Q: What does r2SCAN+D3(BJ) give for tetragonal Na5PF2 in P4/mmm (remark: doubtful: the gap is so narrow that the bands may be crossed or inverted)?
A: The calculated bandgap energy is 0.08 eV.

Task: estimate the PBE+D3(BJ) result for monoclinic WRe2SnTe8 in Pm (at 6 GPa).
Answer: calculated bandgap energy 0.00 eV

Task: estimate the rVV10 result for alpha-quartz silica.
Answer: calculated bandgap energy 5.48 eV
Experiment gives SiO2 (P3221) a band gap of 9.0 eV (quartz, approximate).

Q: What does DFT-PBEsol give for MgGeZnO3 in P3m1 (on the lattice of MgCdZnO3)?
A: The calculated bandgap energy is 0.60 eV.

Q: What does DFT-PBE give for trigonal YLuO3 in P3m1 (P3m1 order with 33% unlike pairs)?
A: The calculated bandgap energy is 4.00 eV.

Task: estimate the DFT (r2SCAN) result for cubic Zn6WO8 in Fm-3m.
Answer: calculated bandgap energy 0.00 eV

Q: What does rSCAN give for Co2MoVP4 in P-6m2 (+1.5% uniaxial strain along [0001])?
A: The calculated bandgap energy is 0.00 eV.

Q: What does DFT-PBEsol give for trigonal ordered Na0.5Li0.5S in P3m1 (-0.75% biaxial strain in the (0001) plane)?
A: The calculated bandgap energy is 1.04 eV.

Q: What does MS2 give for orthorhombic PtSn4 in Ccce (+3% uniaxial strain along [001], other dimensions held)?
A: The calculated bandgap energy is 0.00 eV.
Measurements on unstrained PtSn4 (orthorhombic PtSn4 type, Ccce) find a band gap of 0 eV (metallic, no gap).

Q: What does DFT-PBE give for monoclinic PtNi3Ge4 in Pm (+0.5% biaxial strain in the (100) plane)?
A: The calculated bandgap energy is 0.00 eV.

Q: What does mBJ give for trigonal ScLuO3 in P-3m1?
A: The calculated bandgap energy is 4.94 eV.

Q: What does HSE06@PBE give for monoclinic ordered Ga0.75Al0.25P0.75As0.25 in Cm (+0.8% biaxial strain in the (001) plane)?
A: The calculated bandgap energy is 2.09 eV.

Task: estimate the r2SCAN0 result for monoclinic BiSbSeTe2 in Cm.
Answer: calculated bandgap energy 0.98 eV

Task: estimate the DFT-PBEsol result for monoclinic yttrium oxyorthogermanate in C2/c (+1.2% biaxial strain in the (100) plane).
Answer: calculated bandgap energy 4.11 eV

Q: What does DFT (LDA) give for cubic mercury selenide in Fm-3m (on the lattice of PbSe)?
A: The calculated bandgap energy is 0.00 eV.
Experiment gives unstrained HgSe (F-43m) a band gap of 0.0 eV (zero-gap material).

Q: What does GW (G0W0@PBE) give for 2H-tungsten disulfide in P63/mmc?
A: The calculated bandgap energy is 1.47 eV.
Measurements on it find a band gap of 1.35 eV (indirect, bulk).

Task: estimate the vdW-DF result for orthorhombic ScPb2NbO6 in Amm2.
Answer: calculated bandgap energy 2.74 eV
As measured, ScPb2NbO6 (alloy, Pm-3m) has a band gap of 3.2 eV (optical absorption edge).

Q: What does HSE06@PBE give for tetragonal rhenium nitride tetrachloride in I4 (+1.6% uniaxial strain along [001])?
A: The calculated bandgap energy is 2.07 eV.

Task: estimate the DFT-PBE result for rhombohedral ordered LiTa0.5Nb0.5O3 in R3.
Answer: calculated bandgap energy 3.54 eV

Q: What does DFT-PBEsol give for orthorhombic ScPb2VO6 in Amm2?
A: The calculated bandgap energy is 1.71 eV.

Task: estimate the rSCAN result for ScAlN2 in R-3m (+1% uniaxial strain along [11-20]).
Answer: calculated bandgap energy 1.13 eV

Q: What does GW (G0W0@PBE) give for GaAlPAs in P3m1 (+1% biaxial strain in the (0001) plane)?
A: The calculated bandgap energy is 1.76 eV.

Q: What does DFT (LDA) give for trigonal ScB2N3 in P3m1?
A: The calculated bandgap energy is 0.00 eV.

Q: What does PBE+D3(BJ) give for orthorhombic In2BSb3 in Imm2 (+1.2% uniaxial strain along [001])?
A: The calculated bandgap energy is 0.00 eV.

Q: What does DFT (LDA) give for rock-salt calcium selenide in Fm-3m?
A: The calculated bandgap energy is 1.75 eV.
In the lab, it shows a band gap of 3.85 eV (NaCl type, single crystal, 2 K, indirect, X conduction band to Γ valence band).

Q: What does DFT-PBE give for Sn2STe in P4/mmm (at 1 GPa)?
A: The calculated bandgap energy is 0.00 eV.

Q: What does DFT-PBEsol give for hexagonal InAlO3 in P63/mmc (-1.5% biaxial strain in the (0001) plane)?
A: The calculated bandgap energy is 2.44 eV.

Q: What does HSE06@PBE give for a sheet of ordered W0.5Mo0.5Te2 (-1.2% biaxial strain in its plane)?
A: The calculated bandgap energy is 1.62 eV.

Task: estimate the HSEsol result for orthorhombic Pb2TiSnO6 in Pmm2 (at 2 GPa).
Answer: calculated bandgap energy 3.46 eV

Task: estimate the DFT-PBEsol result for α-SnCN2H5I3 in Amm2.
Answer: calculated bandgap energy 0.47 eV

Q: What does HSEsol give for tetragonal sodium ferrite in P41212?
A: The calculated bandgap energy is 4.46 eV.

Q: What does GW (G0W0@LDA) give for cubic barium stannate?
A: The calculated bandgap energy is 2.25 eV.
Experimentally, BaSnO3 (Pm-3m) has a band gap of 3.0 eV (cubic perovskite, indirect, approximate).